{"formula": "Cd4Ge2O7(O3)", "sg": "Imm2", "xc": "Boltzmann equation in r²SCAN", "r2SCAN coherence fraction κC/(κP + κC) at 300 K [%]": 25.66, "r2SCAN Boltzmann-transport lattice thermal conductivity anisotropy (highest/lowest direction) at 300 K": 1.18, "lowest directional κL at 300 K (r2SCAN, phonon BTE) [W/m-K]": 1.03, "mean phonon Γ/ω (r2SCAN, 300 K) [%]": 7.3, "direction-averaged lattice contribution to the thermal conductivity at 300 K from Boltzmann transport theory at the r2SCAN level [W/m-K]": 1.10}
{"formula": "B1 strontia", "xc": "Boltzmann equation in r²SCAN", "r2SCAN coherence fraction κC/(κP + κC) at 300 K [%]": 0.83, "r2SCAN Boltzmann-transport lattice thermal conductivity anisotropy (highest/lowest direction) at 300 K": 1.00, "lowest directional κL at 300 K (r2SCAN, phonon BTE) [W/m-K]": 13.44, "mean phonon Γ/ω (r2SCAN, 300 K) [%]": 2.9, "direction-averaged lattice contribution to the thermal conductivity at 300 K from Boltzmann transport theory at the r2SCAN level [W/m-K]": 13.44, "measured": "thermal conductivity = 10 W/(m K) (300 K)"}
{"formula": "Cu2ZnSiTeSe3", "sg": "Cm", "xc": "Boltzmann equation in r²SCAN", "r2SCAN coherence fraction κC/(κP + κC) at 300 K [%]": 2.02, "r2SCAN Boltzmann-transport lattice thermal conductivity anisotropy (highest/lowest direction) at 300 K": 1.08, "lowest directional κL at 300 K (r2SCAN, phonon BTE) [W/m-K]": 5.09, "mean phonon Γ/ω (r2SCAN, 300 K) [%]": 2.1, "direction-averaged lattice contribution to the thermal conductivity at 300 K from Boltzmann transport theory at the r2SCAN level [W/m-K]": 5.25}
{"formula": "EuGd2Te4", "sg": "P2/m", "xc": "Boltzmann equation in r²SCAN", "r2SCAN coherence fraction κC/(κP + κC) at 300 K [%]": 2.76, "mean phonon Γ/ω (r2SCAN, 300 K) [%]": 1.0}
{"formula": "tetragonal strontium molybdate", "xc": "Boltzmann equation in r²SCAN", "r2SCAN coherence fraction κC/(κP + κC) at 300 K [%]": 7.50, "r2SCAN Boltzmann-transport lattice thermal conductivity anisotropy (highest/lowest direction) at 300 K": 1.17, "lowest directional κL at 300 K (r2SCAN, phonon BTE) [W/m-K]": 3.32, "mean phonon Γ/ω (r2SCAN, 300 K) [%]": 2.1, "direction-averaged lattice contribution to the thermal conductivity at 300 K from Boltzmann transport theory at the r2SCAN level [W/m-K]": 3.69, "measured": "thermal conductivity = 4 W/(m K) (tetragonal, single crystal, along a, 300 K)"}
{"formula": "Ca3(BO3)P", "sg": "P63/mmc", "xc": "Boltzmann equation in r²SCAN", "r2SCAN coherence fraction κC/(κP + κC) at 300 K [%]": 9.90, "r2SCAN Boltzmann-transport lattice thermal conductivity anisotropy (highest/lowest direction) at 300 K": 1.15, "lowest directional κL at 300 K (r2SCAN, phonon BTE) [W/m-K]": 3.18, "mean phonon Γ/ω (r2SCAN, 300 K) [%]": 2.5, "direction-averaged lattice contribution to the thermal conductivity at 300 K from Boltzmann transport theory at the r2SCAN level [W/m-K]": 3.33}
{"formula": "Ba2GeSe", "sg": "Cmcm", "xc": "Boltzmann equation in r²SCAN", "r2SCAN coherence fraction κC/(κP + κC) at 300 K [%]": 2.46, "mean phonon Γ/ω (r2SCAN, 300 K) [%]": 1.5}
{"formula": "Nd3GaO6", "sg": "Cmc21", "xc": "Boltzmann equation in r²SCAN", "r2SCAN coherence fraction κC/(κP + κC) at 300 K [%]": 7.52, "r2SCAN Boltzmann-transport lattice thermal conductivity anisotropy (highest/lowest direction) at 300 K": 1.55, "lowest directional κL at 300 K (r2SCAN, phonon BTE) [W/m-K]": 3.77, "mean phonon Γ/ω (r2SCAN, 300 K) [%]": 2.1, "direction-averaged lattice contribution to the thermal conductivity at 300 K from Boltzmann transport theory at the r2SCAN level [W/m-K]": 4.68}
{"formula": "Ba2LuSbO6", "sg": "Fm-3m", "xc": "Boltzmann equation in r²SCAN", "r2SCAN coherence fraction κC/(κP + κC) at 300 K [%]": 4.78, "r2SCAN Boltzmann-transport lattice thermal conductivity anisotropy (highest/lowest direction) at 300 K": 1.00, "lowest directional κL at 300 K (r2SCAN, phonon BTE) [W/m-K]": 5.67, "mean phonon Γ/ω (r2SCAN, 300 K) [%]": 1.9, "direction-averaged lattice contribution to the thermal conductivity at 300 K from Boltzmann transport theory at the r2SCAN level [W/m-K]": 5.67}
{"formula": "BaSn3O4", "sg": "P-62c", "xc": "Boltzmann equation in r²SCAN", "r2SCAN coherence fraction κC/(κP + κC) at 300 K [%]": 5.15, "r2SCAN Boltzmann-transport lattice thermal conductivity anisotropy (highest/lowest direction) at 300 K": 3.76, "lowest directional κL at 300 K (r2SCAN, phonon BTE) [W/m-K]": 1.84, "mean phonon Γ/ω (r2SCAN, 300 K) [%]": 2.6, "direction-averaged lattice contribution to the thermal conductivity at 300 K from Boltzmann transport theory at the r2SCAN level [W/m-K]": 3.54}
{"formula": "TlZn3GaO6", "sg": "R3m", "xc": "Boltzmann equation in r²SCAN", "r2SCAN coherence fraction κC/(κP + κC) at 300 K [%]": 1.50, "r2SCAN Boltzmann-transport lattice thermal conductivity anisotropy (highest/lowest direction) at 300 K": 1.97, "lowest directional κL at 300 K (r2SCAN, phonon BTE) [W/m-K]": 10.01, "mean phonon Γ/ω (r2SCAN, 300 K) [%]": 1.6, "direction-averaged lattice contribution to the thermal conductivity at 300 K from Boltzmann transport theory at the r2SCAN level [W/m-K]": 16.51}
{"formula": "osmium tetraphosphide", "sg": "P21/c", "xc": "Boltzmann equation in r²SCAN", "r2SCAN coherence fraction κC/(κP + κC) at 300 K [%]": 1.12, "r2SCAN Boltzmann-transport lattice thermal conductivity anisotropy (highest/lowest direction) at 300 K": 1.31, "lowest directional κL at 300 K (r2SCAN, phonon BTE) [W/m-K]": 20.99, "mean phonon Γ/ω (r2SCAN, 300 K) [%]": 0.3, "direction-averaged lattice contribution to the thermal conductivity at 300 K from Boltzmann transport theory at the r2SCAN level [W/m-K]": 24.70}